How well do first-principles methods describe BaCdO2 (Pnma)?

### Volume
| source | value | notes |
|---|---|---|
| SevenNet-l3i5 (machine-learned potential) | 17.72 Å³/atom | calculated |
| PBEsol | 16.51 Å³/atom | calculated |
| r2SCAN | 16.92 Å³/atom | calculated |
| LDA | 15.97 Å³/atom | calculated |
| r2SCANh | 16.81 Å³/atom | calculated |
| r2SCAN+D4 | 16.77 Å³/atom | calculated |
| PBE | 17.42 Å³/atom | calculated |
| MACE-MPA-0 (machine-learned potential) | 17.76 Å³/atom | calculated |
| SCAN+rVV10 | 16.75 Å³/atom | calculated |
| r2SCAN+rVV10 | 16.67 Å³/atom | calculated |
| HSE06 | 16.89 Å³/atom | calculated |
| expt. | 16.86 Å³/atom | diffraction |